Calculations on hexagonal Cd5Pt5Sr2 (P-6m2) with DFT (r2SCAN) (remark: doubtful: it includes the strain energy of another functional's geometry) yield an E_form of -0.54 eV atom⁻¹.

Calculations on Zn2SSe (P3m1) with PBE+D3 (remark: doubtful) yield a calculated lowest direct bandgap of 1.527 eV.

With DFT-PBE, we obtain for rutile germanium(IV) oxide (shear strain of +2.25% between the [100] and [001] directions) an elastic strain energy of 2.001 meV/atom and a tangential stress of 2.924 GPa.

With DFT (LDA), we obtain for Mg2SnSiN4 (I-4) (-0.8% uniaxial strain along [001]) a calculated band gap E_g of 2.00 eV.

With DFT (LDA), we obtain for rhombohedral germanium(II) sulfide (R3m) (biaxial ε_∥ = -1.5%, (0001) plane) a calculated lowest direct bandgap of 0.286 eV. When unstrained GeS (Pnma) is measured, the smallest direct gap is 1.6 eV (single crystal, room-temperature absorption).

With MACE-MPA-0 (machine-learned potential), we obtain for orthorhombic Co2FeMnNi4 (Pmm2) (biaxial ε_∥ = +0.75%, (001) plane) an atomic volume of 11.4 Å³/atom.

Calculations on SrAl4O7 (C2/c) with DFT-PBEsol yield a d_min(O–first shell) of 1.730 Å and a d_max from O to its first coordination shell of 1.818 Å.

With DFT (LDA), we obtain for MoVTe4 (P-6m2) a net magnetic moment μ of 0.12 Bohr magnetons per atom.

Calculations on cubic GeOsV6 (Pm-3) (uniaxial [110] strain of +1.5%) with revPBE yield a DOS within ~0.2 eV of E_F of 0.861 states/eV per atom.

With DFT-PBEsol, we obtain for rhombohedral Al4As4GaP (R3m) a m_h* (harmonic average over directions) of 0.203 m_0.

With HSE06@PBE, we obtain for trigonal CCdSSi (P3m1) a calculated lowest direct bandgap of 1.755 eV.

With DFT (r2SCAN), we obtain for hexagonal GeTiW (P-62m) (biaxial ε_∥ = -0.5%, (11-20) plane) an atomic volume of 15.6 Å³/atom.

With GFN1-xTB (tight binding), we obtain for hexagonal ordered Sn0.5Ge0.5 (P6_3mc) (uniaxial [11-20] strain of +1.6%) an atomic volume of 28.4 Å³/atom.

Calculations on tetragonal Co7Fe8Pt (P4/mmm) with SevenNet-l3i5 (machine-learned potential) yield an elastic stiffness coefficient c44 of 122.4 GPa and a ν (Hill average) of 0.282.

Calculations on BaSrCuO3 (Imm2) (-1.5% biaxial strain in the (001) plane) with DFT-PBEsol yield a DOS within ~0.2 eV of E_F of 0.120 states/eV per atom, an elastic strain energy of 4.289 meV/atom and an average in-plane stress (σ_xx + σ_yy)/2 (tensile > 0) of -2.840 GPa.

With DFT (LDA), we obtain for hexagonal MoSe2Te2W (P-6m2) (biaxial ε_∥ = +2.4%, (0001) plane) an atomic volume of 22.5 Å³/atom.

Calculations on LaInO3 (R-3c) (+1% uniaxial strain along [0001]) with DFT-PBEsol yield a mean ε_trans of -0.224 %.

With DFT-PBE, we obtain for trigonal AlGaInP3 (P3m1) (biaxially strained by +2% in the (0001) plane, cell otherwise fixed) a m_h* (harmonic average over directions) of 0.223 m_0.

Calculations on trigonal ordered HgS0.5Se0.5 (P3m1) (uniaxial [0001] strain of +1.5%) with rev-vdW-DF2 yield an atomic volume of 28.7 Å³/atom.

With PET-OMat-S (machine-learned potential), we obtain for monoclinic CoPdSi2 (P2_1) (remark: without LO-TO splitting) a highest-frequency Γ mode without LO–TO splitting of 353 cm-1.

Calculations on trigonal AuBiCuSn (P3m1) (biaxial ε_∥ = -2%, (11-20) plane) with SevenNet-l3i5 (machine-learned potential) (remark: without LO-TO splitting) yield a highest-frequency Γ mode without LO–TO splitting of 168 cm-1.

Calculations on trigonal Cd2Hg2S3Se (P3m1) (biaxial ε_∥ = +2%, (10-10) plane) with DFT-PBE yield a c-axis lattice parameter of 14.19 Å, a density ρ of 5.960 g cm⁻³, a mean nearest-neighbour (NN) spacing of 2.607 Å, a d_min(Hg–first shell) of 2.608 Å, a d_max from Hg to its first coordination shell of 2.737 Å and a lattice strain Δd/d_0 of the (10-10) planes of -2.079 %.

With PET-OMat-S (machine-learned potential), we obtain for tetragonal CdNiZn2 (P4/mmm) an E_form of -0.08 eV atom⁻¹.

Calculations on hexagonal NbS4W (P-6m2) (biaxial ε_∥ = +0.5%, (0001) plane) with DFT-PBE yield a DOS within ~0.2 eV of E_F of 0.427 states/eV per atom.

Calculations on tetragonal INdO (P4/nmm) (pressurized to 2 GPa) with PBE+D3(BJ) yield an atomic volume of 22.8 Å³/atom.

With DFT-PBEsol, we obtain for TaNbN2 (Fdd2) an E_form of -1.32 eV atom⁻¹.

With DFT-PBEsol, we obtain for orthorhombic HfO8TiV2 (Cmm2) (biaxial ε_∥ = +2%, (010) plane) an atomic volume of 10.9 Å³/atom.

Calculations on orthorhombic strontium titanium trioxide (Amm2) (biaxial ε_∥ = -1%, (010) plane) with rigid-ion Morse (force field) (remark: doubtful) yield an elastic strain energy of 2.729 meV/atom and an average in-plane stress (σ_xx + σ_yy)/2 (tensile > 0) of -3.676 GPa.

Calculations on hexagonal MoSSe (P-6m2) (30% unlike-species pairs, P-6m2 ordering) with HSE06@PBE yield a calculated band gap E_g of 1.07 eV. In the lab, MoSSe (P3m1) shows an optical gap of 1.68 eV (film, 1 layer, photoluminescence).

With PBE+U, we obtain for orthorhombic Ba2CrCu2O5 (Immm) an atomic volume of 14.5 Å³/atom.

With HSEsol, we obtain for orthorhombic ordered Sn1.5Ge1.5N4 (Imm2) a calculated lowest direct bandgap of 1.647 eV.

Calculations on MnTe (R-3m) with WC yield a calculated band gap E_g of 0.00 eV. Experiment gives MnTe (NiAs type, P63/mmc) an optical gap of 1.3 eV (approximate value).